First-principles data

According to vdW-DF, YGaI2Cl2 in No. 2 (under biaxial strain of +2% in the (001) plane) (remark: doubtful) has a hole conductivity effective mass (directional harmonic mean) of 0.824 m_0.

According to DFT (LDA), Cu2MoSe4 in No. 121 has a hole conductivity effective mass (directional harmonic mean) of 0.588 m_0, a Hill shear modulus of 20.31 GPa, a Hill-averaged Young's modulus of 50.93 GPa, an elastic stiffness c11 of 110.7 GPa and an elastic stiffness c12 of 16.33 GPa.

According to DFT (LDA), C5H5N3Te in No. 2 (remark: doubtful) has a hole conductivity effective mass (directional harmonic mean) of 2.624 m_0.

At the TASK level, CsPbBr3 in P4/mbm shows a hole conductivity effective mass (directional harmonic mean) of 0.282 m_0. When CsPbBr3 (Pnma) is measured, the hole mass is 0.26 m_e (angle-resolved photoelectron spectroscopy).

According to DFT-PBEsol, KTlO in No. 12 (uniaxial [010] strain of -2.4%) has a hole conductivity effective mass (directional harmonic mean) of 1.450 m_0, a ΔE vs. the undeformed cell of 2.370 meV/atom and a σ_uniaxial (tensile > 0) of -1.285 GPa.

According to DFT-HSE06, Cs2PdF3Br in Amm2 (remark: doubtful) has a hole conductivity effective mass (directional harmonic mean) of 2.952 m_0.

At the HISS level, C6H4N2O4 in No. 14 (under 1.5 GPa) (remark: doubtful) shows a hole conductivity effective mass (directional harmonic mean) of 2.728 m_0.

According to DFT-r2SCAN, Al3Ga3S6TeSe2 in No. 8 (under biaxial strain of +3% in the (001) plane, other dimensions fixed) has a hole conductivity effective mass (directional harmonic mean) of 0.855 m_0, a ΔE vs. the undeformed cell of 11.82 meV/atom and an average of the two in-plane principal stresses (tension taken as positive) of 2.602 GPa.

At the r²SCAN+D3(BJ) level, C10H12N2O4 in No. 2 shows a hole conductivity effective mass (directional harmonic mean) of 1.889 m_0.

According to rVV10, C9Fe3O9Te2 in No. 2 (remark: doubtful) has a hole conductivity effective mass (directional harmonic mean) of 4.204 m_0.

According to TASK, Ga4Al3P4As3 in No. 44 has a hole conductivity effective mass (directional harmonic mean) of 0.327 m_0.

At the DFT-PBEsol level, Be3CdHg3S7 in No. 160 (uniaxial [0001] strain of -0.5%) shows a hole conductivity effective mass (directional harmonic mean) of 0.235 m_0, a ΔE vs. the undeformed cell of 0.202 meV/atom and a σ_uniaxial (tensile > 0) of -0.603 GPa.

At the DFT (LDA) level, wurtzite CuH (under biaxial strain of -1.2% in the (0001) plane) shows a hole conductivity effective mass (directional harmonic mean) of 0.443 m_0, a ΔE vs. the undeformed cell of 1.121 meV/atom and an average of the two in-plane principal stresses (tension taken as positive) of -1.902 GPa.

According to DFT-PBEsol, brannerite-type ZnV2O6 (under biaxial strain of -3% in the (010) plane) has a hole conductivity effective mass (directional harmonic mean) of 1.166 m_0, a ΔE vs. the undeformed cell of 10.08 meV/atom and an average of the two in-plane principal stresses (tension taken as positive) of -5.231 GPa.

At the DFT-r2SCAN level, CaTlInPbI6 in No. 146 (remark: doubtful) shows a hole conductivity effective mass (directional harmonic mean) of 4.983 m_0.

According to PBEsol+D3(BJ), SrClI in No. 12 (remark: doubtful) has a hole conductivity effective mass (directional harmonic mean) of 1.300 m_0.